Q: What does r2SCAN give for CsRuIrGeAs [Imm2]?
A: The volume is 24.9 Å³ per atom.

Q: What does r2SCAN give for MgCd2GeTe4 [I-4]?
A: The volume is 35.7 Å³ per atom.

Q: What does r2SCAN give for MgPd2Sn [Fm-3m]?
A: The volume is 16.7 Å³ per atom.

Q: What does r²SCAN+rVV10 give for HoErTaB6 [P-6m2]?
A: The volume is 10.6 Å³ per atom.

Task: estimate the r²SCAN+rVV10 result for Sr3Te2Br2 [R-3m].
Answer: volume 35.8 Å³ per atom

Task: estimate the r2SCAN result for KYPt7 [R-3m].
Answer: volume 18.5 Å³ per atom

Q: What does r²SCANh give for Mg8Hg3TcTe12 [P1]?
A: The volume is 34.0 Å³ per atom.

Task: estimate the r2SCAN result for Pd2Cu8Be9Pb [P4/nmm].
Answer: volume 11.2 Å³ per atom

Q: What does r2SCAN give for RuRhIr2Pt2 [P2/m]?
A: The volume is 14.4 Å³ per atom.

Q: What does r2SCAN give for Hf2Nb3Ge4 [Pnma]?
A: The volume is 17.3 Å³ per atom.

Task: estimate the r²SCAN+U result for Mg9V2O12 [C2/m].
Answer: volume 9.6 Å³ per atom

Task: estimate the HSE06 result for Ga24NbB7N32 [P1].
Answer: volume 10.5 Å³ per atom

Task: estimate the r2SCAN result for Ba3Ti14N21 [R3].
Answer: volume 13.0 Å³ per atom

Q: What does r2SCAN give for Sr2CaSbBO3 [P63/m]?
A: The volume is 20.3 Å³ per atom.

Q: What does r2SCAN give for RbRu2O6 [P-31m]?
A: The volume is 16.1 Å³ per atom.

Task: estimate the r2SCAN result for Ni2SiAs [P21/m].
Answer: volume 13.2 Å³ per atom

Task: estimate the r²SCAN+rVV10 result for PdPtAl2 [P4/mmm].
Answer: volume 14.2 Å³ per atom

Task: estimate the r2SCAN result for La4O5(O2) [Iba2].
Answer: volume 17.2 Å³ per atom

Q: What does r2SCAN give for AuGaO2 [R-3m]?
A: The volume is 12.1 Å³ per atom.

Task: estimate the r²SCAN+rVV10 result for Lu2ZrN2 [P-3m1].
Answer: volume 15.7 Å³ per atom

Task: estimate the r2SCAN result for Ni12In2AlTe2 [I4mm].
Answer: volume 13.5 Å³ per atom

Task: estimate the HSE06+D3 result for AuBr (gold monobromide) [P3221].
Answer: volume 28.4 Å³ per atom
Measurements on AuBr (I41/amd) find a volume of 27.85 Å³/atom (diffraction).

Task: estimate the r2SCAN result for Co5Ge [P4/mmm].
Answer: volume 11.3 Å³ per atom

Task: estimate the r2SCAN result for AcSn3 [Pm-3m].
Answer: volume 29.7 Å³ per atom